Crystal	Symmetry	System	Theory	Remark	Result	measured
BaMg2P2 (barium magnesium phosphide)	Fddd, #70	-	DFT (r2SCAN)	-	θD from elastic constants 298.5 K	-
Sc2Zn2Sn intermetallic	Cmmm, #65	-	DFT (r2SCAN)	-	ΔHf -0.5 eV per atom	-
LaNiSiN	P4/nmm, #129	-	DFT-PBEsol	-	density of states N(E) averaged over approximately EF ± 0.2 eV 0.483 states/eV per atom; G_Hill 70.52 GPa; E_VRH 183.0 GPa; elastic stiffness c11 211.1 GPa; elastic stiffness c12 108.1 GPa; elastic stiffness c13 110.6 GPa	-
Ba4Y3LuO10	Cm	-3% biaxial strain in the (010) plane	DFT (r2SCAN)	-	E_strain 16.39 meV/atom; mean in-plane stress (negative in compression) -4.886 GPa	-
In2Si (indium silicide)	C2/m, #12	-	SOGGA11	-	volume per atom 24 Å³/atom	-
MgLaAg2Zn2 intermetallic	P-3m1, #164	-	rev-vdW-DF2	-	ΔHf -0.3 eV per atom	-
VWCu2 intermetallic	Cmmm, #65	with the lattice vectors of VWIr2	DFT (r2SCAN)	-	average distance from each atom to its closest neighbor 2.716 Å; mean distance d_avg of the 12 nearest atoms from the Cu site 2.726 Å	-
Mg4SeTe3	I-42m, #121	-	hybrid DFT (HSE06)	-	calculated smallest valence-to-conduction band gap at the same k-point 3.091 eV	-
CaGeP2O8	C2/m	-	DFT (LDA)	-	ΔHf -2.6 eV per atom	-
bismuth niobate	C2/c, #15	+2% biaxial strain parallel to (001)	hybrid DFT (HSE06)	-	calculated smallest valence-to-conduction band gap at the same k-point 4.057 eV	BiNbO4 (P-1): optical gap = 3.36 eV (at an unstated temperature, by diffuse reflectance, on a polycrystal)
CaZr2TeO8	Cmmm, #65	-1.5% biaxial strain parallel to (001)	r2SCAN+rVV10	-	E_strain 5.973 meV/atom; mean in-plane stress (negative in compression) -5.086 GPa	-
BaAs	P-6m2	-	B3LYP	-	calculated energy band gap 1.4 eV	-
Sn2GeSi5	P3m1, #156	-0.8% biaxial strain parallel to (0001)	hybrid DFT (HSE06)	doubtful	calculated smallest valence-to-conduction band gap at the same k-point 0.309 eV	-
Pb3Sn3Se2Te4	C2/m	-1.5% biaxial strain in the (010) plane	DFT (LDA)	doubtful: the gap is so narrow that the bands may be crossed or inverted	calculated smallest valence-to-conduction band gap at the same k-point 0.116 eV	-
CdHgSe2 (cadmium mercury selenide)	Cm, #8	-	DFT-PBEsol	-	volume per atom 28 Å³/atom	-
KMnTe2	I-4m2	-	DFT-PBEsol	-	volume per atom 31 Å³/atom	-